Simulation summary

| Crystal | Space group | System | Theory | Result | lab value |
|---|---|---|---|---|---|
| Na₂LiVO₃ | Pnnm, No. 58 | - | PBE+U | lattice parameter a 9.176 angstrom; unit-cell parameter b 9.220 angstrom; unit-cell parameter c 4.479 angstrom | - |
| TiSe | Pnma, No. 62 | +2.4% uniaxial strain along [100] | GGA-PBEsol | lattice parameter a 6.556 angstrom; unit-cell parameter b 3.387 angstrom; unit-cell parameter c 6.096 angstrom; density 6.225 g/cm^3; average nearest-neighbor distance ⟨dNN⟩ 2.525 angstrom; shortest Se–neighbor distance in the first coordination shell 2.525 angstrom | TiSe (Pnma): a = 6.462, b = 3.494, c = 6.222 Å (X-ray diffraction, on the paper's own axes) |
| wurtzite CdSe | P63mc | -1.2% biaxial strain in the (0001) plane | GGA-PBE | lattice parameter a 4.335 angstrom; unit-cell parameter c 7.234 angstrom; density 5.400 g/cm^3; average nearest-neighbor distance ⟨dNN⟩ 2.671 angstrom; shortest Cd–neighbor distance in the first coordination shell 2.671 angstrom; longest center-to-vertex distance in the Cd coordination polyhedron 2.685 angstrom | unstrained CdSe (cadmoselite, wurtzite type, P63mc): density = 5.66 g/cm³ (X-ray density); unstrained CdSe (wurtzite, P63mc): a = 4.3, c = 7.007 Å |
| NbWSi₄ | Amm2, No. 38 | +1.5% biaxial strain in the (010) plane | GGA-PBE | lattice parameter a 4.200 angstrom; unit-cell parameter b 3.245 angstrom; unit-cell parameter c 12.95 angstrom; density 7.321 g/cm^3; average nearest-neighbor distance ⟨dNN⟩ 2.646 angstrom; shortest Nb–neighbor distance in the first coordination shell 2.705 angstrom | - |
| In3Al3N4P2 | P3m1 | - | r²SCAN | lattice parameter a 3.522 angstrom; unit-cell parameter c 17.84 angstrom; density 4.709 g/cm^3; average nearest-neighbor distance ⟨dNN⟩ 2.115 angstrom; shortest P–neighbor distance in the first coordination shell 2.263 angstrom; longest center-to-vertex distance in the P coordination polyhedron 2.418 angstrom | - |
| Fe₇Ni | C2/m, No. 12 | - | GGA-PBE | lattice parameter a 4.948 angstrom; unit-cell parameter b 16.20 angstrom; unit-cell parameter c 2.468 angstrom; density 8.004 g/cm^3; average nearest-neighbor distance ⟨dNN⟩ 2.465 angstrom; angle β between the conventional lattice vectors a and c 109.5 ° | - |
| TaNi3 | Pmmn | - | GGA-PBEsol | lattice parameter a 4.193 angstrom; unit-cell parameter b 5.046 angstrom; unit-cell parameter c 4.493 angstrom; density 12.47 g/cm^3; average nearest-neighbor distance ⟨dNN⟩ 2.498 angstrom; shortest Ni–neighbor distance in the first coordination shell 2.489 angstrom | a = 4.25, b = 5.114, c = 4.542 Å (diffraction, on the paper's own axes) |
| HfPtSi₂ | Pmn2₁, No. 31 | -3.6% biaxial strain in the (001) plane | GGA-PBE | lattice parameter a 3.956 angstrom; unit-cell parameter b 5.562 angstrom; unit-cell parameter c 5.575 angstrom; density 11.64 g/cm^3; average nearest-neighbor distance ⟨dNN⟩ 2.530 angstrom; shortest Pt–neighbor distance in the first coordination shell 2.467 angstrom | - |
| Ge₃Bi₂Te₆ | R3m, No. 160 | -1.6% biaxial strain in the (0001) plane | rev-vdW-DF2 | lattice parameter a 4.209 angstrom; unit-cell parameter c 65.08 angstrom; density 6.991 g/cm^3; average nearest-neighbor distance ⟨dNN⟩ 2.950 angstrom; shortest Te–neighbor distance in the first coordination shell 2.820 angstrom; longest center-to-vertex distance in the Te coordination polyhedron 3.260 angstrom | unstrained Ge3Bi2Te6 (R3m): density = 7.15 g/cm³ (directly measured density); unstrained Ge3Bi2Te6 (R3m): a = 4.273 Å (powder X-ray diffraction) |
| tetragonal SrHfO₃ | - | - | GGA-PBE | lattice parameter a 5.779 angstrom; unit-cell parameter c 8.325 angstrom; density 7.504 g/cm^3; average nearest-neighbor distance ⟨dNN⟩ 2.194 angstrom; shortest distance between hafnium and a neighbouring atom 2.081 angstrom | SrHfO3 (orthorhombic perovskite, Pnma): density = 7.6 g/cm³ |
| ordered Ca₀.₅Sr₀.₅HfO₃ | P4/mmm, No. 123 | at 3 GPa | GGA-PBE | lattice parameter a 4.096 angstrom; unit-cell parameter c 8.191 angstrom; density 7.017 g/cm^3; average nearest-neighbor distance ⟨dNN⟩ 2.212 angstrom; average of the 12 shortest interatomic distances from the Ca site 2.881 angstrom | - |
| ordered MoSe₀.₅S₁.₅ | - | isolated sheet, +1.6% uniaxial strain along a shortest lattice vector | GGA-PBEsol | lattice parameter a 6.438 angstrom; unit-cell parameter b 10.94 angstrom; average nearest-neighbor distance ⟨dNN⟩ 2.407 angstrom; thickness excluding van der Waals radii 3.425 angstrom; shortest Se–neighbor distance in the first coordination shell 2.514 angstrom; longest center-to-vertex distance in the Se coordination polyhedron 2.524 angstrom | - |
| ZrSSe | C2/m, No. 12 | +1.5% uniaxial strain along [010] | PBE+D3(BJ) | lattice parameter a 13.28 angstrom; unit-cell parameter b 3.745 angstrom; unit-cell parameter c 6.357 angstrom; density 4.788 g/cm^3; average nearest-neighbor distance ⟨dNN⟩ 2.593 angstrom; shortest Se–neighbor distance in the first coordination shell 2.674 angstrom | - |
| EuAl₂Se₄ | Cccm, No. 66 | - | PBE+U | lattice parameter a 6.259 angstrom; unit-cell parameter b 11.04 angstrom; unit-cell parameter c 11.07 angstrom | - |
| ordered NaReAs₀.₅P₀.₅ | P4mm, No. 99 | +1.5% biaxial strain in the (001) plane | GGA-PBE | lattice parameter a 4.026 angstrom; unit-cell parameter c 7.113 angstrom; density 7.552 g/cm^3; average nearest-neighbor distance ⟨dNN⟩ 2.657 angstrom; shortest As–neighbor distance in the first coordination shell 2.550 angstrom; longest center-to-vertex distance in the As coordination polyhedron 2.550 angstrom | - |
| ordered Ga₀.₂₅Al₀.₇₅P₀.₂₅As₀.₇₅ | R3m, No. 160 | +2% biaxial strain in the (0001) plane | GGA-PBE | lattice parameter a 4.096 angstrom; unit-cell parameter c 38.97 angstrom; density 3.576 g/cm^3; average nearest-neighbor distance ⟨dNN⟩ 2.460 angstrom; shortest Al–neighbor distance in the first coordination shell 2.390 angstrom; longest center-to-vertex distance in the Al coordination polyhedron 2.501 angstrom | - |
| ordered Ba₀.₅Ca₀.₅CrO₃ | P4/mmm, No. 123 | spins ferromagnetic | GGA-PBEsol | lattice parameter a 3.836 angstrom; unit-cell parameter c 7.545 angstrom; density 5.645 g/cm^3; average nearest-neighbor distance ⟨dNN⟩ 2.043 angstrom | - |
| PdPtSn8 | C222 | - | r²SCAN | lattice parameter a 6.473 angstrom; unit-cell parameter b 11.60 angstrom; unit-cell parameter c 6.423 angstrom; density 8.614 g/cm^3; average nearest-neighbor distance ⟨dNN⟩ 2.798 angstrom; shortest Pd–neighbor distance in the first coordination shell 2.796 angstrom | - |
| ScNbSn2F6 | Amm2 | - | rVV10 | lattice parameter a 6.606 angstrom; unit-cell parameter b 3.041 angstrom; unit-cell parameter c 16.38 angstrom; density 4.938 g/cm^3; average nearest-neighbor distance ⟨dNN⟩ 2.233 angstrom | - |
| cubic BaPbO3 | Pm-3m | - | GGA-PBEsol | lattice parameter a 4.294 angstrom; density 8.235 g/cm^3; average nearest-neighbor distance ⟨dNN⟩ 2.325 angstrom | a = 4.273 Å (cubic perovskite), density = 8.3 g/cm³ (perovskite) |
| Cu | - | at 10 GPa | GGA-PBEsol | lattice parameter a 3.504 angstrom; density 9.812 g/cm^3; average nearest-neighbor distance ⟨dNN⟩ 2.478 angstrom; shortest Cu–neighbor distance in the first coordination shell 2.478 angstrom; longest center-to-vertex distance in the Cu coordination polyhedron 2.478 angstrom; volumetric strain -5.145 % | Cu (Fm-3m) at ambient pressure: a = 3.615 Å (polycrystal, electropolished, commercial-purity copper M1, X-ray diffraction); Cu (fcc, Fm-3m) at ambient pressure: density = 8.94 g/cm³ |
| Ce2TiO6 | P-3m1 | - | GGA-PBEsol | lattice parameter a 3.754 angstrom; unit-cell parameter c 8.688 angstrom; density 6.641 g/cm^3; average nearest-neighbor distance ⟨dNN⟩ 2.158 angstrom | - |
| hcp Tc | P6₃/mmc, No. 194 | -1.2% uniaxial strain along [1-100] | GGA-PBEsol | lattice parameter a 2.702 angstrom; unit-cell parameter c 4.365 angstrom; density 11.68 g/cm^3; average nearest-neighbor distance ⟨dNN⟩ 2.683 angstrom; shortest Tc–neighbor distance in the first coordination shell 2.683 angstrom; longest center-to-vertex distance in the Tc coordination polyhedron 2.737 angstrom | unstrained Tc (P63/mmc): density = 11.5 g/cm³ (at STP); unstrained Tc (hcp, P63/mmc): a = 2.741, c = 4.398 Å (298 K) |
| HfNbTi₂Si₄ | Pmm2, No. 25 | at 3 GPa | GGA-PBE | lattice parameter a 3.645 angstrom; unit-cell parameter b 7.569 angstrom; unit-cell parameter c 4.463 angstrom; density 6.467 g/cm^3; average nearest-neighbor distance ⟨dNN⟩ 2.615 angstrom; shortest Ti–neighbor distance in the first coordination shell 2.605 angstrom | - |
| ordered PtSi₀.₅Ge₀.₅ | Pmc2₁, No. 26 | - | GGA-PBE | lattice parameter a 3.684 angstrom; unit-cell parameter b 6.113 angstrom; unit-cell parameter c 5.742 angstrom; density 12.61 g/cm^3; average nearest-neighbor distance ⟨dNN⟩ 2.457 angstrom; shortest Si–neighbor distance in the first coordination shell 2.415 angstrom | - |
| ordered Sc₀.₅Ga₀.₅N | P3m1, No. 156 | -2% biaxial strain in the (11-20) plane | GGA-PBE | lattice parameter a 3.357 angstrom; unit-cell parameter c 5.207 angstrom; density 4.574 g/cm^3; average nearest-neighbor distance ⟨dNN⟩ 1.988 angstrom; shortest N–neighbor distance in the first coordination shell 1.953 angstrom; longest center-to-vertex distance in the N coordination polyhedron 2.138 angstrom | - |
| Cu5AuSn2 | Amm2 | - | GGA-PBEsol | lattice parameter a 4.282 angstrom; unit-cell parameter b 5.682 angstrom; unit-cell parameter c 9.704 angstrom; density 10.58 g/cm^3; average nearest-neighbor distance ⟨dNN⟩ 2.633 angstrom | - |
| tetragonal Ruddlesden-Popper Sr₃Hf₂O₇ | - | at 4.5 GPa | r²SCAN | lattice parameter a 4.058 angstrom; unit-cell parameter c 20.69 angstrom; density 7.133 g/cm^3; average nearest-neighbor distance ⟨dNN⟩ 2.163 angstrom; shortest Hf–neighbor distance in the first coordination shell 2.030 angstrom; longest center-to-vertex distance in the Hf coordination polyhedron 2.059 angstrom | - |
| ordered In₀.₅Ga₀.₅Se | I222, No. 23 | - | r²SCAN | lattice parameter a 6.559 angstrom; unit-cell parameter b 7.941 angstrom; unit-cell parameter c 8.022 angstrom; density 5.445 g/cm^3; average nearest-neighbor distance ⟨dNN⟩ 2.670 angstrom | - |
| MgTiO₃ | P4mm, No. 99 | at 10 GPa | DFT-LDA | lattice parameter a 3.632 angstrom; unit-cell parameter c 4.032 angstrom; density 3.752 g/cm^3; average nearest-neighbor distance ⟨dNN⟩ 1.852 angstrom; shortest Ti–neighbor distance in the first coordination shell 1.727 angstrom; longest center-to-vertex distance in the Ti coordination polyhedron 1.727 angstrom | MgTiO3 (R-3) at ambient pressure: density = 3.91 g/cm³ (298 K) |
| ZnAl | Cm, No. 8 | -0.5% biaxial strain in the (001) plane | GGA-PBE | lattice parameter a 9.329 angstrom; unit-cell parameter b 2.819 angstrom; unit-cell parameter c 7.953 angstrom; density 4.843 g/cm^3; average nearest-neighbor distance ⟨dNN⟩ 2.798 angstrom; shortest Zn–neighbor distance in the first coordination shell 2.781 angstrom | - |
| MgS | P6₃mc, No. 186 | at 4.5 GPa | GGA-PBEsol | lattice parameter a 3.915 angstrom; unit-cell parameter c 25.41 angstrom; density 2.221 g/cm^3; average nearest-neighbor distance ⟨dNN⟩ 2.391 angstrom; shortest Mg–neighbor distance in the first coordination shell 2.388 angstrom; longest center-to-vertex distance in the Mg coordination polyhedron 2.396 angstrom | MgS (cubic, Fm-3m) at ambient pressure: density = 2.68 g/cm³ (theoretical density) |